EAM (force field) gives hexagonal Mg₂Co in #180 (remark: doubtful: it relaxed to a cell whose proportions differ from the given one's by over 8%) an elastic constant C44 of 16.12 GPa and a highest zone-centre vibration of the computed cell of 323.4 cm⁻¹.
PBEsol gives Nb substituting for Zr in rock-salt ZrN in Fm-3m (1 in 16) a substitution energy of 1.5 eV.
SevenNet-l3i5 (machine-learned potential) predicts that the (010) surface of arsenopyrite-type FeSbS (5.8-Å-thick slab) has a surface energy of 0.7 J/m2.
PBE predicts that tetragonal In₄SbAs₃ in #121 has a theoretical band gap of 0.0 eV.
In the lab, LaTeCl (Pnma) shows a = 7.952, b = 4.508, c = 9.404 Å (X-ray diffraction, on the paper's own axes). PBEsol predicts that orthorhombic LaTeCl in #62 has a lattice constant a of 7.881 Å, a lattice constant b of 4.464 Å and a lattice constant c of 9.296 Å.
MACE-MPA-0 (machine-learned potential) predicts that the (010) surface of PdAuSn8 in C222 (11.8 Å film) has a surface energy of 0.3 J/m2.
PBEsol gives molybdenum on a lattice site (Mo(Fe)) in bcc Fe (1/32 substitution) (remark: doubtful) a density of states within about 0.4 eV of the Fermi level of 0.869 states/eV per atom, a spin polarisation near the Fermi level of 27.51 %, a net spin moment of the cell of 65.59 μB and a largest spin moment on one atom of 2.329 μB.
LDA predicts that the (11-20) surface of AuInTe2 in P3m1 (4.6 Å film) (remark: doubtful: it includes the strain energy of another functional's geometry) has a surface energy of 0.3 J/m2.
PBEsol gives substitutional mercury on the indium site (Hg(In)) in trigonal Ga₂InN₃ in #156 (1/4 substitution) a lattice constant a of 3.273 Å, a lattice constant c of 8.236 Å, a mean distance from the doped site to its 4 nearest neighbours of 2.211 Å and a change in volume per atom of 0.257 %.
PET-OMat-S (machine-learned potential) gives tetragonal Li₂MnCoAs₂ in #115 an elastic constant C44 of 25.68 GPa, a Poisson's ratio (Hill average) of 0.263, a longitudinal speed of sound in a polycrystal of 4.525 km/s, a transverse speed of sound in a polycrystal of 2.564 km/s and an elastic Debye temperature of 346.0 K.
Experimentally, SiO2 (amorphous) has an ionisation energy of 9.4 eV. PBE gives the (0001) surface of α-quartz SiO₂ in #152 (12.7-Å-thick slab) an ionization potential of 8.4 eV.
MS2 gives a neutral silicon-on-tin antisite (Si(Sn)) in hexagonal GeSiCSn in #186 (32-atom supercell) a density of states within about 0.4 eV of the Fermi level of 0.066 states/eV per atom.